Calculated properties

Within MACE-MPA-0 (machine-learned potential), the tantalum tungsten molybdenum nitride TaWMoN3 (R3) (uniaxially strained by -0.75% along [0001]) is found to have a volume per atom of 10.3 Å³ per atom.
C5H13Cl3N2Mn (P2_1) was studied in r2SCAN+D3(BJ), where its volume per atom equals 10.9 Å³ per atom.
the Fe-Sn compound Fe7Sn (I4/mmm) was studied in PET-OMat-S (machine-learned potential), where its volume per atom equals 12.6 Å³ per atom.
CsLiInBi (R3m) was studied in HSE06, where its volume per atom equals 37.8 Å³ per atom.
anti-rutile Ti2N (uniaxially strained by -1.5% along [001]) was studied in OFR2, where its volume per atom equals 12.1 Å³ per atom. In the lab, unstrained Ti2N (P42/mnm) shows a volume of 12.37 Å³/atom (diffraction).
Al5NPAs3 (R3m) (at a pressure of 1.5 GPa) was studied in PBEsol, where its volume per atom equals 19.4 Å³ per atom.
Within OFR2, the Sc-Ru-Pd compound Sc2RuPd (Fm-3m) is found to have a volume per atom of 16.7 Å³ per atom.
Within PBEsol, the Ca-Mg-Ni-Al compound Ca2MgNi4Al3 (P-4m2) (uniaxially strained by +0.8% along [001]) is found to have a volume per atom of 17.0 Å³ per atom.
the V-Rh compound VRh (Cmmm) (-1% equibiaxial strain in (001)) was studied in PBEsol, where its volume per atom equals 13.0 Å³ per atom. Experimentally, unstrained VRh (P4/mmm) has a volume of 13.58 Å³/atom (diffraction).
Within PET-MAD-S 1.6 (machine-learned potential), CdZn5S2Se4 (P1) is found to have a volume per atom of 22.6 Å³ per atom.
the Sm-Mn-Sn compound SmMn2Sn2 (I4/mmm) was studied in r2SCAN (remark: not the ground state), where its volume per atom equals 24.1 Å³ per atom.
the tantalum cobalt silicide TaCoSi (R-3m) was studied in r2SCAN-L, where its volume per atom equals 15.2 Å³ per atom.
Within r2SCAN+D3(BJ), Sb2STe2 (Cm) is found to have a volume per atom of 30.2 Å³ per atom.
Within PBEsol, the cobalt zinc boride Co3Zn2B2 (Cmmm) (spin polarization neglected) is found to have a volume per atom of 9.5 Å³ per atom.
Within r2SCAN, GaB5N3Sb3 (Cm) is found to have a volume per atom of 15.7 Å³ per atom.
C12H12Br2Cl2AuN2 (P-1) was studied in rVV10, where its volume per atom equals 12.3 Å³ per atom.